Computed values

We ran PBE on BaHfInSi2 (Cmmm) and found that its volume is 24.5 Å³ per atom. When ordered Ge0.5Si2.5N4 (I-4) is calculated with PBE, the volume is 10.0 Å³ per atom. We ran PBEsol on SrAl2TiO6 (I-42m) and found that its volume is 9.9 Å³ per atom. We ran r2SCAN on WMo2Al (Ama2) (under uniaxial strain of +1.2% in the [001] direction) and found that its volume is 15.3 Å³ per atom. When ordered Sn0.5Ge0.5 (Imm2) (+2% equibiaxial strain in (010)) is calculated with PET-OMAD-S (machine-learned potential), the volume is 29.2 Å³ per atom. When gray selenium (Se) (+1.6% equibiaxial strain in (10-10)) is calculated with vdW-DF-cx, the volume is 24.5 Å³ per atom. In the lab, unstrained Se (P3121) shows a volume of 26.10 Å³/atom (diffraction). When wurtzite MgS is calculated with r2SCAN, the volume is 22.6 Å³ per atom. In the lab, MgS (Fm-3m) shows a volume of 17.61 Å³/atom (diffraction). We ran PET-OMAD-S (machine-learned potential) on Bi2Sb2P3Cl3 (Cm) and found that its volume is 28.1 Å³ per atom. When Sr6Pr2Fe4O15 (C2) is calculated with PBE+U, the volume is 16.5 Å³ per atom. When 21R-SiC (R3m) (+0.75% uniaxial strain along [0001]) is calculated with Vashishta (force field), the volume is 10.4 Å³ per atom. When unstrained SiC (P3m1) is measured, the volume is 10.34 Å³/atom (diffraction). We ran GFN1-xTB (tight binding) on TiSSe (P-3m1) (-1% uniaxial strain along [1-100]) (remark: doubtful: it relaxed to a cell whose proportions differ from the given one's by over 8%) and found that its volume is 18.1 Å³ per atom. When RuIrO4 (P21/c) is calculated with MACE-MPA-0 (machine-learned potential), the volume is 10.1 Å³ per atom. We ran PBE+U on Ni7SnO12 (R-3) and found that its volume is 9.6 Å³ per atom. When ordered Ga0.5Al0.5As (P2/m) is calculated with PBEsol, the volume is 23.4 Å³ per atom. We ran PBEsol on BAl2P2As (Imm2) and found that its volume is 18.1 Å³ per atom. We ran PBEsol on Fe2CoNi (P-6m2) and found that its volume is 10.6 Å³ per atom. When PtGe3Se3Te (P4/mmm) (+1% uniaxial strain along [110]) is calculated with PET-OMAD-S (machine-learned potential), the volume is 21.0 Å³ per atom. When NbW3 (Cmmm) (-3% equibiaxial strain in (001)) is calculated with PW91, the volume is 16.1 Å³ per atom. When GaAlNAs (P3m1) is calculated with PBE, the volume is 16.9 Å³ per atom. When HfCoB2 (I-4m2) is calculated with SevenNet-l3i5 (machine-learned potential) (remark: doubtful: it relaxed to a cell whose proportions differ from the given one's by over 8%), the volume is 10.4 Å³ per atom. We ran MACE-MPA-0 (machine-learned potential) on Ta2NbN3 (P-6m2) (+1.6% uniaxial strain along [1-100]) and found that its volume is 11.0 Å³ per atom. When HfZrTi2O8 (Pmm2) is calculated with r2SCAN, the volume is 10.5 Å³ per atom. When MgCd2ZnS4 (Pm) (-1.2% equibiaxial strain in (001)) is calculated with PET-OMat-S (machine-learned potential), the volume is 23.6 Å³ per atom. We ran PBEsol on γ-Nb4N3 (I4/mmm) and found that its volume is 11.6 Å³ per atom. When Cd2SnGeO6 (R3) is calculated with MACE-MPA-0+D3(BJ) (machine-learned potential), the volume is 11.5 Å³ per atom. We ran LAK on OsSi (Pm-3m) and found that its volume is 12.8 Å³ per atom. Experimentally, OsSi (P213) has a volume of 13.22 Å³/atom (diffraction). We ran PBEsol on AgCuTa2O6 (R32) and found that its volume is 11.5 Å³ per atom. When MgSc2GeO6 (P4/mmm) is calculated with PBEsol, the volume is 10.2 Å³ per atom. When ordered GaP0.5As0.5 (Pm) (-1.2% equibiaxial strain in (010)) is calculated with PBE, the volume is 22.2 Å³ per atom. When wurtzite InP (P63mc) is calculated with r2SCAN, the volume is 25.7 Å³ per atom. In experiments on InP (F-43m), the volume is 25.41 Å³/atom (diffraction). When Pt3Zn3Sn2 (Pmm2) (-1% equibiaxial strain in (010)) is calculated with PBEsol, the volume is 16.7 Å³ per atom. When Ta2TiCo9 (P-3m1) is calculated with SevenNet-l3i5 (machine-learned potential), the volume is 12.0 Å³ per atom.